First-principles data

α-Ga2O3 (space group R-3c, No. 167), -1.2% biaxial strain in the (0001) plane by optB88-vdW → calculated Eg (direct) 3.303 eV; vs measured: unstrained Ga2O3 (corundum, R-3c): smallest direct gap 5.32 eV
monoclinic TaSbO5 (space group Pm, No. 6) by vdW-DF-C09 → formation energy from the elements -2.01 eV/atom
zinc-blende TaC by RPBE → bulk modulus 216 GPa; vs measured: TaC (Fm-3m): bulk modulus 330 GPa (298 K, isothermal)
GeSiO4 (space group P21) by B3LYP → calculated energy gap 6.08 eV
rhombohedral GeSi7 (space group R3, No. 146) by DFT-PBEsol → unit-cell edge length a 9.410 Å, unit-cell parameter c 5.749 Å, D_calc 3.042 g/cc, average nearest-neighbor distance ⟨dNN⟩ 2.354 Å, shortest Si–X distance (X in the first shell) 2.340 Å, d_max from Si to its first coordination shell 2.426 Å
tetragonal Ti7C3N4 (space group I4mm, No. 107), at 3 GPa by DFT-PBE → mean density of states in a window of roughly ±0.4 eV centred on EF 0.310 states/eV per atom
orthorhombic GaB3N2As2 (space group Pmm2, No. 25), at 4 GPa by rVV10 → d_max from As to its first coordination shell 2.150 Å, relative volume change -8.696 %
orthorhombic HfCr2Ta3N6 (space group Pmm2, No. 25) by DFT-PBE → mean density of states in a window of roughly ±0.4 eV centred on EF 0.409 states/eV per atom, spin polarisation of the electronic states near the Fermi level 7.99 %, maximum spin magnetic moment on a single atom 2.375 μ_B
monoclinic InAl2GaPAs3 (space group Pm, No. 6), +1% biaxial strain in the (001) plane by DFT-PBEsol → average volume per atom 23.7 A^3/atom
β-LiGaO2 by DFT-PBE → calculated Eg (direct) 3.217 eV; vs measured: optical gap 5.6 eV (at an unstated temperature, on a sample made by ion exchange)
rhombohedral PbHgF3 (space group R3c, No. 161) by SevenNet-l3i5 (machine-learned potential) → formation energy from the elements -1.78 eV/atom
trigonal Sc3AlIn2N6 (space group P31m, No. 157), on the lattice of Ga3AlIn2N6 by PBE0 → calculated energy gap 4.26 eV
TaSiC2 (space group P3m1) by DFT-r2SCAN → average volume per atom 12.0 A^3/atom
rhombohedral RbLuF4 (space group R-3m, No. 166) by DFT-PBEsol (remark: doubtful) → unit-cell edge length a 3.893 Å, average nearest-neighbor distance ⟨dNN⟩ 2.257 Å
Hf4SSeTe6, nanosheet by PBE+D3(BJ) → mean density of states in a window of roughly ±0.2 eV centred on EF 0.203 states/eV per atom
orthorhombic HfSi2 (space group Immm, No. 71) by DFT-PBE (remark: without LO-TO splitting) → top zone-centre optical mode 275 cm⁻¹
Rb3PbMn2F9 (space group P4/mmm) by PBE+U → magnetization M 0.00 μ_B/atom
trigonal InAl3N4 (space group P3m1, No. 156), -1.5% biaxial strain in the (0001) plane, other dimensions held by DFT-PBEsol → strain energy 7.494 meV/atom, direction-averaged in-plane stress σip (positive for tension) -6.884 GPa
hexagonal WMoS2Te2 (space group P-6m2, No. 187) by rVV10 (remark: doubtful) → elastic constant C44 16.18 GPa, νH 0.310
γ-Si3N4, +1.6% biaxial strain in the (110) plane by PET-OMAD-S (machine-learned potential) → strain energy 9.814 meV/atom, direction-averaged in-plane stress σip (positive for tension) 11.46 GPa
hexagonal BaPtGe (space group P-6m2, No. 187) by TPSS → mean density of states in a window of roughly ±0.2 eV centred on EF 0.862 states/eV per atom
monoclinic CoNiSi4 (space group C2/m, No. 12), +3% uniaxial strain along [001], other dimensions held by PET-MAD-S 1.6 (machine-learned potential) → strain energy 9.315 meV/atom, uniaxial stress (tension positive) 7.711 GPa
trigonal CoNiAl (space group P3m1, No. 156) by PET-OMat-S (machine-learned potential) → formation energy from the elements -0.15 eV/atom
GaInAl2N4 (space group P4/mmm) by DFT-PBEsol → average volume per atom 9.9 A^3/atom